Calculated properties

PET-MAD-S 1.6 (machine-learned potential) predicts that CsZnSb [P63/mmc] has a G_Hill of 19.05 GPa, a modulus of elasticity (Hill average) of 45.71 GPa, an elastic stiffness coefficient c11 of 68.82 GPa, an elastic stiffness coefficient c12 of 17.20 GPa, an elastic stiffness coefficient c13 of 7.02 GPa and an elastic stiffness coefficient c33 of 39.48 GPa. PET-OMat-S (machine-learned potential) gives Ti₃Mn [Immm, orthorhombic] a G_Hill of 59.38 GPa, a modulus of elasticity (Hill average) of 154.3 GPa, a Hill-averaged Poisson ratio of 0.300, a polycrystalline longitudinal sound velocity of 6.193 km s⁻¹, a polycrystalline transverse sound velocity of 3.313 km s⁻¹ and a θD from the mean sound velocity of 444.4 K. GGA-PBEsol gives Na3LiCl2I2 [C2] a G_Hill of 2.40 GPa, a modulus of elasticity (Hill average) of 6.83 GPa, a max. Γ phonon freq. (computed cell) of 356.9 1/cm, a Li₂ClI–Na₂ClI mixing energy (I4̄2d endmembers as reference) of -0.512 meV atom⁻¹, a Hill-averaged Poisson ratio of 0.424 and a polycrystalline longitudinal sound velocity of 2.669 km s⁻¹. DFT-LDA gives InAsO₄ [I4₁/a, tetragonal] a G_Hill of 57.43 GPa, a modulus of elasticity (Hill average) of 155.5 GPa, an elastic stiffness coefficient c11 of 325.2 GPa, an elastic stiffness coefficient c12 of 155.6 GPa and an elastic stiffness coefficient c13 of 125.9 GPa. GGA-PBEsol gives ordered In₀.₂Ga₀.₈Sb [I4̄, tetragonal] a G_Hill of 28.15 GPa, a modulus of elasticity (Hill average) of 70.93 GPa, an elastic stiffness coefficient c11 of 81.23 GPa, an elastic stiffness coefficient c12 of 30.20 GPa, an elastic stiffness coefficient c13 of 36.09 GPa and an elastic stiffness coefficient c33 of 75.86 GPa. GGA-PBEsol predicts that ordered Rb₀.₅Li₀.₅F [Cmcm, orthorhombic] has a G_Hill of 20.63 GPa, a modulus of elasticity (Hill average) of 52.47 GPa, a Hill-averaged Poisson ratio of 0.272, a polycrystalline longitudinal sound velocity of 4.285 km s⁻¹ and a polycrystalline transverse sound velocity of 2.399 km s⁻¹. PET-OMat-S (machine-learned potential) predicts that LaPdAs [F4̄3m, cubic] has a G_Hill of 26.54 GPa, a modulus of elasticity (Hill average) of 72.20 GPa, an elastic stiffness coefficient c11 of 131.2 GPa, an elastic stiffness coefficient c12 of 63.47 GPa, an elastic stiffness coefficient c44 of 22.52 GPa and a Hill-averaged Poisson ratio of 0.360. MACE-MPA-0 (machine-learned potential) gives AgIrS₂ [R3̄m, rhombohedral] a G_Hill of 20.76 GPa, a modulus of elasticity (Hill average) of 57.42 GPa, an elastic stiffness coefficient c11 of 123.8 GPa, an elastic stiffness coefficient c12 of 54.47 GPa, an elastic stiffness coefficient c13 of 53.15 GPa and an elastic stiffness coefficient c33 of 175.3 GPa. PET-OMat-S (machine-learned potential) predicts that Sr2Cu2InSi [P4mm] has a G_Hill of 21.10 GPa, a modulus of elasticity (Hill average) of 53.88 GPa, an elastic stiffness coefficient c11 of 84.65 GPa, an elastic stiffness coefficient c12 of 19.15 GPa, an elastic stiffness coefficient c13 of 27.03 GPa and an elastic stiffness coefficient c33 of 52.48 GPa. MACE-MPA-0 (machine-learned potential) predicts that In₂Al₂Sb₃As [R3m, rhombohedral] has a G_Hill of 20.91 GPa, a modulus of elasticity (Hill average) of 54.55 GPa, an elastic stiffness coefficient c11 of 79.25 GPa, an elastic stiffness coefficient c12 of 31.96 GPa, an elastic stiffness coefficient c13 of 27.30 GPa and an elastic stiffness coefficient c33 of 86.15 GPa. PET-OMAD-S (machine-learned potential) predicts that Y₃NiAl₄ [Im3̄m, cubic] has a G_Hill of 30.08 GPa, a modulus of elasticity (Hill average) of 78.82 GPa, a max. Γ phonon freq. (computed cell) of 314.5 1/cm and a Hill-averaged Poisson ratio of 0.310. PET-OMAD-S (machine-learned potential) gives Mg₂BeHgZn₂Te₃S₃ [P1, triclinic] a G_Hill of 20.93 GPa, a modulus of elasticity (Hill average) of 55.46 GPa, a max. Γ phonon freq. (computed cell) of 516.5 1/cm, a Mg₂BeHgZn₂Te₆–Mg₂BeHgZn₂S₆ mixing energy (C2 endmembers as reference) of 34.94 meV atom⁻¹, a Hill-averaged Poisson ratio of 0.325 and a polycrystalline longitudinal sound velocity of 4.049 km s⁻¹. PET-OMAD-S (machine-learned potential) gives V₂AlC [R3m, rhombohedral] a G_Hill of 119.5 GPa, a modulus of elasticity (Hill average) of 290.0 GPa, an E − E(P63/mmc) of 13.49 meV atom⁻¹, a Hill-averaged Poisson ratio of 0.214, a polycrystalline longitudinal sound velocity of 8.098 km s⁻¹ and a polycrystalline transverse sound velocity of 4.886 km s⁻¹. In experiments on V2AlC (211 MAX phase, P63/mmc), the Poisson's ratio is 0.2. In experiments on V2AlC (P63/mmc), the shear modulus is 116 GPa, the Young's modulus is 277 GPa (polycrystal, ultrasonic speeds of sound), the longitudinal speed of sound is 7.989 km/s (polycrystal, ultrasonic speeds of sound) and the transverse speed of sound is 4.91 km/s (by ultrasonic pulse echo, on a polycrystal). SevenNet-l3i5 (machine-learned potential) gives Mg₂Sc₂Zr [I4/mmm, tetragonal] (remark: doubtful: it relaxed to a cell whose proportions differ from the given one's by over 8%) a G_Hill of 18.38 GPa, a modulus of elasticity (Hill average) of 48.63 GPa, an elastic stiffness coefficient c11 of 71.58 GPa, an elastic stiffness coefficient c12 of 28.72 GPa, an elastic stiffness coefficient c13 of 35.98 GPa and an elastic stiffness coefficient c33 of 68.10 GPa. MACE-MPA-0 (machine-learned potential) predicts that LaAu₂Pt₃ [Cmmm, orthorhombic] has a G_Hill of 44.62 GPa, a modulus of elasticity (Hill average) of 120.7 GPa, a Hill-averaged Poisson ratio of 0.352, a polycrystalline longitudinal sound velocity of 3.556 km s⁻¹, a polycrystalline transverse sound velocity of 1.700 km s⁻¹ and a θD from the mean sound velocity of 209.5 K. EAM (force field) gives Co4Ni5 [I4/mmm] a G_Hill of 75.06 GPa, a modulus of elasticity (Hill average) of 197.6 GPa, an elastic stiffness coefficient c11 of 307.0 GPa, an elastic stiffness coefficient c12 of 78.47 GPa, an elastic stiffness coefficient c13 of 152.0 GPa and an elastic stiffness coefficient c33 of 231.6 GPa. PET-OMat-S (machine-learned potential) gives LiYSSe [R3m] a G_Hill of 23.63 GPa, a modulus of elasticity (Hill average) of 59.98 GPa, an elastic stiffness coefficient c11 of 98.40 GPa, an elastic stiffness coefficient c12 of 28.67 GPa, an elastic stiffness coefficient c13 of 19.65 GPa and an elastic stiffness coefficient c33 of 66.40 GPa. GGA-PBEsol predicts that BaAg2SiTe4 [I222] has a G_Hill of 10.18 GPa, a modulus of elasticity (Hill average) of 27.55 GPa, a Hill-averaged Poisson ratio of 0.353, a polycrystalline longitudinal sound velocity of 2.720 km s⁻¹, a polycrystalline transverse sound velocity of 1.295 km s⁻¹ and a θD from the mean sound velocity of 138.8 K. SevenNet-0 (machine-learned potential) gives KRuF6 [P312] a G_Hill of 3.92 GPa, a modulus of elasticity (Hill average) of 10.48 GPa, an elastic stiffness coefficient c11 of 12.34 GPa, an elastic stiffness coefficient c12 of 7.69 GPa, an elastic stiffness coefficient c13 of 10.66 GPa and an elastic stiffness coefficient c33 of 21.28 GPa. PET-OMAD-S (machine-learned potential) predicts that SrCaAg₂Cu₂Si₄ [C222, orthorhombic] has a G_Hill of 48.76 GPa, a modulus of elasticity (Hill average) of 122.8 GPa, a max. Γ phonon freq. (computed cell) of 415.8 1/cm, a SrAgCuSi₂–CaAgCuSi₂ mixing energy (I4̄m2 endmembers as reference) of 3.830 meV atom⁻¹, a Hill-averaged Poisson ratio of 0.259 and a polycrystalline longitudinal sound velocity of 5.236 km s⁻¹. MACE-MPA-0 (machine-learned potential) gives Sc₃Rh₃Ge₂Si [P6̄2m, hexagonal] a G_Hill of 69.05 GPa, a modulus of elasticity (Hill average) of 178.6 GPa, an elastic stiffness coefficient c11 of 246.9 GPa, an elastic stiffness coefficient c12 of 102.0 GPa, an elastic stiffness coefficient c13 of 111.4 GPa and an elastic stiffness coefficient c33 of 171.5 GPa. PET-OMat-S (machine-learned potential) gives ScRhFeCd [F4̄3m, cubic] a G_Hill of 23.20 GPa, a modulus of elasticity (Hill average) of 65.31 GPa, an elastic stiffness coefficient c11 of 123.4 GPa, an elastic stiffness coefficient c12 of 114.7 GPa, an elastic stiffness coefficient c44 of 58.11 GPa and a Hill-averaged Poisson ratio of 0.407. PET-OMat-S (machine-learned potential) gives ZrWC [P6̄2m, hexagonal] a G_Hill of 98.31 GPa, a modulus of elasticity (Hill average) of 258.1 GPa, an elastic stiffness coefficient c11 of 327.5 GPa, an elastic stiffness coefficient c12 of 192.7 GPa, an elastic stiffness coefficient c13 of 162.5 GPa and an elastic stiffness coefficient c33 of 378.8 GPa. MACE-MPA-0 (machine-learned potential) gives Rb₂NaAuO [P4/mmm, tetragonal] a G_Hill of 10.50 GPa, a modulus of elasticity (Hill average) of 26.54 GPa, an elastic stiffness coefficient c11 of 32.76 GPa, an elastic stiffness coefficient c12 of 6.01 GPa, an elastic stiffness coefficient c13 of 10.89 GPa and an elastic stiffness coefficient c33 of 54.38 GPa. GGA-PBEsol gives BaLuO6I [P312] a G_Hill of 33.20 GPa, a modulus of elasticity (Hill average) of 87.47 GPa, an elastic stiffness coefficient c11 of 168.2 GPa, an elastic stiffness coefficient c12 of 93.52 GPa and an elastic stiffness coefficient c13 of 45.84 GPa. GGA-PBEsol gives Y₄Pb₇Ge [Cm, monoclinic] a G_Hill of 33.29 GPa, a modulus of elasticity (Hill average) of 84.39 GPa, a max. Γ phonon freq. (computed cell) of 158.5 1/cm, an YGe₂–YPb₂ mixing energy (Cmcm endmembers as reference) of 37.97 meV atom⁻¹, a Hill-averaged Poisson ratio of 0.268 and a polycrystalline longitudinal sound velocity of 3.278 km s⁻¹. PET-OMAD-S (machine-learned potential) gives NaLiS [F4̄3m, cubic] a G_Hill of 11.49 GPa, a modulus of elasticity (Hill average) of 31.69 GPa, an elastic stiffness coefficient c11 of 71.80 GPa, an elastic stiffness coefficient c12 of 29.62 GPa, an elastic stiffness coefficient c44 of 7.46 GPa and a Hill-averaged Poisson ratio of 0.379. MACE-MPA-0 (machine-learned potential) gives CuInNO [Pmc21] a G_Hill of 23.08 GPa, a modulus of elasticity (Hill average) of 64.12 GPa, a Hill-averaged Poisson ratio of 0.389, a polycrystalline longitudinal sound velocity of 4.519 km s⁻¹, a polycrystalline transverse sound velocity of 1.924 km s⁻¹ and a θD from the mean sound velocity of 269.5 K. PET-OMAD-S (machine-learned potential) gives LiZnSb [F-43m] a G_Hill of 25.24 GPa, a modulus of elasticity (Hill average) of 65.15 GPa, an elastic stiffness coefficient c11 of 76.09 GPa, an elastic stiffness coefficient c12 of 39.66 GPa, an elastic stiffness coefficient c44 of 31.41 GPa and a Hill-averaged Poisson ratio of 0.290. PET-OMAD-S (machine-learned potential) gives SrAl₄ [I4/mmm, tetragonal] a G_Hill of 13.17 GPa, a modulus of elasticity (Hill average) of 36.40 GPa, an elastic stiffness coefficient c11 of 71.11 GPa, an elastic stiffness coefficient c12 of 41.65 GPa, an elastic stiffness coefficient c13 of 33.88 GPa and an elastic stiffness coefficient c33 of 106.0 GPa. PET-OMat-S (machine-learned potential) gives Ca₈Zn₃Ag [P422, tetragonal] a G_Hill of 11.07 GPa, a modulus of elasticity (Hill average) of 29.14 GPa, a max. Γ phonon freq. (computed cell) of 173.8 1/cm, a Hill-averaged Poisson ratio of 0.316, a polycrystalline longitudinal sound velocity of 3.849 km s⁻¹ and a polycrystalline transverse sound velocity of 1.997 km s⁻¹. PBE0 predicts that Fr₂PIBr₄ [I4mm, tetragonal] has a G_Hill of 4.53 GPa, a modulus of elasticity (Hill average) of 11.46 GPa, an elastic stiffness coefficient c11 of 14.00 GPa, an elastic stiffness coefficient c12 of 4.34 GPa, an elastic stiffness coefficient c13 of 5.99 GPa and an elastic stiffness coefficient c33 of 12.76 GPa.